CaCrO2 [P4/mmm]; DFT-r2SCAN (remark: not the ground state); mean density of states in a window of roughly ±0.2 eV centred on EF 0.364 states/eV per atom; average electron speed at the Fermi level 2.833 10⁵ m/s; largest atomic spin magnetic moment 3.109 Bohr magnetons
CaSi2Zn2 [I4/mmm]; DFT (LDA); mean density of states in a window of roughly ±0.2 eV centred on EF 0.206 states/eV per atom
LaPtSi2 [Cmcm]; DFT-PBEsol; mean density of states in a window of roughly ±0.2 eV centred on EF 0.364 states/eV per atom
C5Hf2Nb2W [R3m], +0.8% equibiaxial strain in (0001); r²SCAN+SOC; mean density of states in a window of roughly ±0.2 eV centred on EF 0.259 states/eV per atom
CoCuInSb [P2/m], lattice fixed to that of CoAuInSb; mBEEF; mean density of states in a window of roughly ±0.2 eV centred on EF 0.588 states/eV per atom
ClSV [C2/m]; r²SCAN+rVV10; mean density of states in a window of roughly ±0.2 eV centred on EF 0.552 states/eV per atom
NiPtRh [P3m1]; DFT-PBEsol; mean density of states in a window of roughly ±0.2 eV centred on EF 1.562 states/eV per atom; spin polarization around the Fermi energy -27.91 %; largest atomic spin magnetic moment 0.900 Bohr magnetons
AgAlNiTi [F-43m]; DFT-r2SCAN; mean density of states in a window of roughly ±0.2 eV centred on EF 0.527 states/eV per atom; average electron speed at the Fermi level 2.353 10⁵ m/s
GaPd3 [P63/mmc], lattice fixed to that of Pd3Al; DFT-HSE06; mean density of states in a window of roughly ±0.2 eV centred on EF 0.313 states/eV per atom
Co3FePd3 [Imm2], external pressure of 8 GPa; v2-sregTM; mean density of states in a window of roughly ±0.2 eV centred on EF 0.664 states/eV per atom; spin polarization around the Fermi energy -63.29 %; largest atomic spin magnetic moment 2.854 Bohr magnetons
B4Fe [Pnnm], -1.5% equibiaxial strain in (001); DFT-r2SCAN; mean density of states in a window of roughly ±0.2 eV centred on EF 0.332 states/eV per atom; E_strain 7.260 meV per atom; mean in-plane normal stress in the tension-positive convention -11.06 GPa
In2Te [Fmm2], shear strain of +1.8% between the [100] and [010] directions; PBEsol+D3(BJ); mean density of states in a window of roughly ±0.2 eV centred on EF 0.321 states/eV per atom; average electron speed at the Fermi level 6.814 10⁵ m/s
PtZn [Pmmn]; WC; mean density of states in a window of roughly ±0.2 eV centred on EF 0.323 states/eV per atom; average electron speed at the Fermi level 7.986 10⁵ m/s
Cu2FeGa [P4/mmm], lattice fixed to that of FeNi2Ga; MS-PBEl; mean density of states in a window of roughly ±0.2 eV centred on EF 0.433 states/eV per atom; average electron speed at the Fermi level 4.444 10⁵ m/s; spin polarization around the Fermi energy -27.00 %; largest atomic spin magnetic moment 1.894 Bohr magnetons
KU2Se6 [Immm]; DFT-PBEsol; mean density of states in a window of roughly ±0.2 eV centred on EF 1.478 states/eV per atom; spin polarization around the Fermi energy 91.98 %; largest atomic spin magnetic moment 1.696 Bohr magnetons
Al3Ba2Cd4Cu [P-4m2]; PBEsol+D3(BJ); mean density of states in a window of roughly ±0.2 eV centred on EF 0.493 states/eV per atom
CGe6Si3 [R3m]; DFT-r2SCAN; mean density of states in a window of roughly ±0.2 eV centred on EF 0.052 states/eV per atom
CoMnPdV [Pmmm], lattice fixed to that of VMnCoNi; mBEEF (remark: doubtful); mean density of states in a window of roughly ±0.2 eV centred on EF 0.597 states/eV per atom; average electron speed at the Fermi level 3.814 10⁵ m/s; spin polarization around the Fermi energy -46.26 %; largest atomic spin magnetic moment 2.883 Bohr magnetons
Sr2Cu2SiGe3 [Amm2]; OFR2; mean density of states in a window of roughly ±0.2 eV centred on EF 0.337 states/eV per atom
HfMo5 [Cmmm]; HISS; mean density of states in a window of roughly ±0.2 eV centred on EF 0.370 states/eV per atom
6R-TaSe2 [R3m], +0.5% biaxial strain in the (0001) plane; rVV10; mean density of states in a window of roughly ±0.2 eV centred on EF 0.670 states/eV per atom; E_strain 0.588 meV per atom; mean in-plane normal stress in the tension-positive convention 0.837 GPa
AlGeZr [Cmcm]; MS2; mean density of states in a window of roughly ±0.2 eV centred on EF 0.452 states/eV per atom
Sc3HfCo4 [Pmmm], -1.5% biaxial strain in the (001) plane; DFT-PBEsol; mean density of states in a window of roughly ±0.2 eV centred on EF 0.563 states/eV per atom; spin polarization around the Fermi energy 25.38 %; largest atomic spin magnetic moment 0.434 Bohr magnetons; E_strain 5.384 meV per atom; mean in-plane normal stress in the tension-positive convention -3.548 GPa
CGaTi2 [R3m], uniaxially strained by -1% along [1-100]; GAM; mean density of states in a window of roughly ±0.2 eV centred on EF 0.330 states/eV per atom; average electron speed at the Fermi level 4.410 10⁵ m/s
Cd4SSe2SnTe2 [C2/m]; DFT-HSE06; mean density of states in a window of roughly ±0.2 eV centred on EF 0.072 states/eV per atom
Mo2Se4Te2V [P3m1]; optPBE-vdW; mean density of states in a window of roughly ±0.2 eV centred on EF 0.244 states/eV per atom; spin polarization around the Fermi energy -24.14 %; largest atomic spin magnetic moment 0.781 Bohr magnetons
Au3Mg [I4/mmm], uniaxially strained by -1% along [001]; OFR2; mean density of states in a window of roughly ±0.2 eV centred on EF 0.290 states/eV per atom; average electron speed at the Fermi level 11.70 10⁵ m/s; E_strain 0.252 meV per atom; longitudinal stress in uniaxial tension (+) or compression (−) -0.525 GPa
Ca2N2Ni [C2/m]; vdW-DF3-opt1; mean density of states in a window of roughly ±0.2 eV centred on EF 0.367 states/eV per atom
Co3Ni4Pd [Cm]; DFT-PBEsol; mean density of states in a window of roughly ±0.2 eV centred on EF 1.150 states/eV per atom; spin polarization around the Fermi energy -73.15 %; largest atomic spin magnetic moment 1.773 Bohr magnetons
CrRh3 [Pm-3m], uniaxially strained by +3.6% along [111]; DFT-PBEsol; mean density of states in a window of roughly ±0.2 eV centred on EF 0.961 states/eV per atom; average electron speed at the Fermi level 4.706 10⁵ m/s; spin polarization around the Fermi energy 37.99 %; largest atomic spin magnetic moment 1.772 Bohr magnetons; E_strain 25.29 meV per atom; longitudinal stress in uniaxial tension (+) or compression (−) 16.81 GPa
Mn3N2 [I4/mmm], uniaxially strained by +1.5% along [001]; DFT-PBEsol (remark: not the ground state); mean density of states in a window of roughly ±0.2 eV centred on EF 0.677 states/eV per atom; spin polarization around the Fermi energy -40.41 %; largest atomic spin magnetic moment 2.771 Bohr magnetons; E_strain 2.232 meV per atom; longitudinal stress in uniaxial tension (+) or compression (−) 5.322 GPa; vs lab value: unstrained Mn3N2 (I4/mmm): ordered moment = 3.4 μB (for Mn, 11 K, neutron powder diffraction)
Ni7AlGe2 [I4/mmm], on the lattice of Pt7AlGe2; DFT-PBEsol; mean density of states in a window of roughly ±0.2 eV centred on EF 0.798 states/eV per atom